{"compound": "WHfS2Te2", "space_group": "P-6m2", "system": "Cl substituting for Te, 1 in 8", "method": "PBE+D3(BJ)", "a-axis lattice constant [angstrom]": 3.275, "lattice constant c [angstrom]": 13.77, "⟨d⟩ from the doped site to its 12 NNs [angstrom]": 3.308, "ΔV_atom/V_atom [%]": 0.151}
{"compound": "NbMoWS6", "space_group": "P1", "system": "sheet, 2 layers", "method": "PBEsol", "vacuum work function [eV]": 6.1}
{"compound": "In4PAs2Sb", "space_group": "P3m1, no. 156", "system": "neutral As on the Sb site (As_Sb), periodic cell with 32 atoms", "method": "B3LYP", "calculated largest energy gap near the Fermi level [eV]": 0.533, "calculated highest occupied to lowest unoccupied eigenvalue gap [eV]": 0.533}
{"compound": "HfZr2TiO8", "space_group": "Cmmm", "system": "(010) surface, 10.3 Å film", "method": "PBE", "E_vac − E_VBM [eV]": 6.8}
{"compound": "TlTaS3(010) surface", "space_group": "Pnma, no. 62", "system": "6.9 Å thick layer", "method": "PBEsol", "specific surface energy [J/m²]": 0.3}
{"compound": "HfPtS4", "space_group": "P2/m, no. 10", "system": "freestanding sheet, 2-layer", "method": "optB88-vdW", "remark": "doubtful: the cells may differ in a second way, such as a distortion that only some of them made, so their differences needn't come from the stated change", "energy of cleavage [J/m²]": 0.3}
{"compound": "SnGeSi2O8", "space_group": "Pm, no. 6", "method": "r²SCAN", "a-axis lattice constant [angstrom]": 4.355, "b lattice parameter [angstrom]": 2.863, "lattice constant c [angstrom]": 8.863}
{"compound": "Cd5STe4", "space_group": "Cm", "system": "As substituting for Te (site 2 of 4), 1 in 12", "method": "PBEsol", "a-axis lattice constant [angstrom]": 7.722, "b lattice parameter [angstrom]": 4.470, "lattice constant c [angstrom]": 18.55, "⟨d⟩ from the doped site to its 4 NNs [angstrom]": 2.569, "ΔV_atom/V_atom [%]": -1.643}
{"compound": "pyrochlore La2Ti2O7", "space_group": "Fd-3m, no. 227", "system": "La-site Sr (Sr_La), substituted fraction x = 1/8", "method": "r²SCAN", "remark": "doubtful: it includes the strain energy of another functional's geometry", "substitution energy E_sub [eV]": 3.8}
{"compound": "CdZnSe2", "space_group": "P-4m2, no. 115", "system": "neutral Zn on the Cd site (Zn_Cd), periodic cell with 32 atoms", "method": "GLLB-SC", "calculated largest energy gap near the Fermi level [eV]": 1.750, "calculated highest occupied to lowest unoccupied eigenvalue gap [eV]": 1.750, "experimental value": "undoped CdZnSe2 (alloy, F-43m): band gap = 2.1 eV (experimental value quoted from Adachi's 2009 compilation)"}
{"compound": "InGaAs2(11-20) surface", "space_group": "P3m1, no. 156", "system": "6.2 Å thick layer", "method": "HSE06", "calculated smallest direct gap [eV]": 1.944, "experimental value": "bulk Ga0.5In0.5As (alloy, F-43m): band gap = 0.81 eV"}
{"compound": "zinc-blende CdTe", "space_group": "F-43m, no. 216", "method": "PBE+D3(BJ)", "G_VRH [GPa]": 12.57, "E_VRH [GPa]": 34.08, "elastic stiffness constant C11 [GPa]": 49.16, "elastic stiffness constant C12 [GPa]": 34.57, "elastic stiffness constant C44 [GPa]": 18.09, "Poisson's ratio (Hill)": 0.356, "experimental value": "shear modulus = 13.9 GPa (polycrystal), Young's modulus = 37 GPa (zincblende), C11 = 53 GPa (zincblende), C12 = 37.4 GPa (zinc blende, 298 K), C44 = 19.9 GPa (cubic, single crystal), Poisson's ratio = 0.4"}